Simulation summary

Task: estimate the r2SCAN+rVV10 result for Sr7YO8 [Fm-3m].
Answer: K0 105 GPa

Task: estimate the r2SCAN+rVV10 result for SrAs [P-62m].
Answer: K0 45 GPa

Q: What does r2SCAN+rVV10 give for LiGa2AlAs2Te2 [Pmc21]?
A: The K0 is 48 GPa.

Task: estimate the r2SCAN+U result for BiCu4Ti2TaO12 [P1].
Answer: K0 176 GPa

Q: What does DFT-r2SCAN give for HfTa2Sb [Cmcm] (spin-restricted)?
A: The K0 is 165 GPa.

Task: estimate the r2SCAN+rVV10 result for Ta2Ir2InSb [P-4m2].
Answer: K0 200 GPa

Task: estimate the DFT-r2SCAN result for AlGe [P-1].
Answer: K0 63 GPa

Task: estimate the DFT-r2SCAN result for WOBr4 [I4].
Answer: K0 10 GPa

When NaN3 (C2/m) is measured, the bulk modulus is 17.56 GPa (equation of state).
Task: estimate the DFT-r2SCAN result for NaN3 [C2/m].
Answer: K0 26 GPa

Q: What does DFT (LDA) give for Pd2Zn [I4/mmm]?
A: The K0 is 200 GPa.

Q: What does DFT-r2SCAN give for BAs3O6 [P21]?
A: The K0 is 11 GPa.

Q: What does r2SCAN+rVV10 give for PbSeO3 [P21/m]?
A: The K0 is 55 GPa.